Computed values

In the lab, Al0.75Ga0.25N (alloy, wurtzite, P63mc) shows a band gap of 5.25 eV (film, 300 K, deep-UV photoluminescence). We ran TASK on GaAl3N4 [P-4m2] (-3.6% biaxial strain in the (110) plane) and found that its calculated minimum vertical band gap is 4.455 eV.
As measured, unstrained GaAs0.6P0.4 (alloy, F-43m) has a band gap of 1.91 eV (300 K). We ran PBEsol+D3 on Ga5P2As3 [Imm2] (+2% uniaxial strain along [010]) and found that its calculated minimum vertical band gap is 0.860 eV.
We ran PBE0 on Ge5Si [P3m1, no. 156] and found that its calculated minimum vertical band gap is 1.312 eV.
Measurements on Cu2Se (fluorite, Fm-3m) find a band gap of 1.2 eV (300 K, direct, uncertain). When Cu2Se (copper(I) selenide) [R-3m, no. 166] is calculated with HSE, the calculated minimum vertical band gap is 1.758 eV.
In experiments on BN (hexagonal (layered), P63/mmc), the smallest direct gap is 6.42 eV (film, 300 K, photocurrent excitation spectroscopy). When hexagonal boron nitride is calculated with HSE06@PBE, the calculated minimum vertical band gap is 4.833 eV.
We ran HSE06@PBE on In2GaAlS6 [Cm] (+3% biaxial strain in the (010) plane) and found that its calculated minimum vertical band gap is 2.371 eV.
When In2PCl [R3m, no. 160] is calculated with DFT-LDA, the calculated minimum vertical band gap is 1.127 eV.
In the lab, Ga2AlN3 (alloy, P63mc) shows a band gap of 4.09 eV (film, photoluminescence peak). When Ga2AlN3 [I-4m2, no. 119] (sheared by +4.5% between the [100] and [001] axes) is calculated with HSE06@PBE, the calculated minimum vertical band gap is 3.607 eV.
When Hf2SiN4 [Cc, no. 9] is calculated with GGA-PBEsol, the calculated minimum vertical band gap is 2.380 eV.
When Sc2GaN3 [Immm] is calculated with HSE, the calculated minimum vertical band gap is 2.854 eV.
When a nanosheet of WTe2 (tungsten ditelluride) is calculated with HSE, the calculated minimum vertical band gap is 1.680 eV.
We ran HSE06@PBE on Ba2H3NO6 [P-62m, no. 189] and found that its calculated minimum vertical band gap is 4.488 eV.
When AlB2N3 [Fmm2, no. 42] is calculated with DFT-LDA, the calculated minimum vertical band gap is 2.201 eV.
When In3GaSe3S [P3m1, no. 156] (biaxial ε∥ = -1.5%, (0001) plane) is calculated with PBE+D3(BJ), the calculated minimum vertical band gap is 0.690 eV.
We ran GW (G₀W₀@PBE) on PbHgSe2 [R3m, no. 160] and found that its calculated minimum vertical band gap is 1.018 eV.
We ran GGA-PBEsol on Cd2SeS [P-4m2, no. 115] (-1% axial strain in the [100] direction) and found that its calculated minimum vertical band gap is 0.651 eV.
Experiment gives InS (Pnnm) a smallest direct gap of 2.44 eV (single crystal, 300 K, optical measurements). When InS (indium monosulfide) [P-6m2, no. 187] is calculated with PBE+D3(BJ), the calculated minimum vertical band gap is 0.748 eV.
We ran GLLB-SC on B2NP [Cm, no. 8] and found that its calculated minimum vertical band gap is 1.625 eV.
When MgCdPbGeO6 [R3, no. 146] is calculated with HSE06@PBE, the calculated minimum vertical band gap is 1.942 eV.
We ran GGA-PBEsol on a nanosheet of SnSe (tin selenide) (isotropic in-plane strain of -1%) and found that its calculated minimum vertical band gap is 0.674 eV.
Experimentally, GaN (P63mc) has a band gap of 3.44 eV (direct). We ran GGA-PBEsol on GaN (gallium nitride) and found that its calculated minimum vertical band gap is 1.901 eV.
We ran GGA-PBEsol on Cd2SeTe [P3m1, no. 156] (remark: doubtful: the gap is so narrow that the bands may be crossed or inverted) and found that its calculated minimum vertical band gap is 0.117 eV.
When InGa2AlO6 [R3, no. 146] (-2.25% axial strain in the [1-100] direction) is calculated with PBE+D3(BJ), the calculated minimum vertical band gap is 3.124 eV.
We ran HSE06@PBE on In2AlN3 [P3m1, no. 156] and found that its calculated minimum vertical band gap is 1.130 eV.
We ran HSE06@PBE on Bi3PO7 [P-1] and found that its calculated minimum vertical band gap is 3.486 eV.
When ZnSiO3 (zinc metasilicate) [C2/m, no. 12] is calculated with PW91, the calculated minimum vertical band gap is 2.819 eV.
We ran r²SCAN on a nanosheet of WMoS4 and found that its calculated minimum vertical band gap is 1.815 eV.
When FePdAs2Se2 [P21] (at 5 GPa) is calculated with DFT-LDA, the calculated minimum vertical band gap is 0.459 eV.
We ran r²SCAN on Bi4AsO4I [C2/m] (-1.5% uniaxial strain along [001]) and found that its calculated minimum vertical band gap is 0.661 eV.
When MgZnCl4 [C2/m] (+3.6% biaxial strain in the (100) plane) is calculated with PBE+D3(BJ), the calculated minimum vertical band gap is 4.040 eV.
We ran PBE0@PBE on RbCa4AsO3 [P-6m2] and found that its calculated minimum vertical band gap is 3.137 eV.
Experimentally, HgTe (F-43m) has a band gap of 0.0 eV (300 K). We ran GLLB-SC on cinnabar HgTe [P3121] and found that its calculated minimum vertical band gap is 0.838 eV.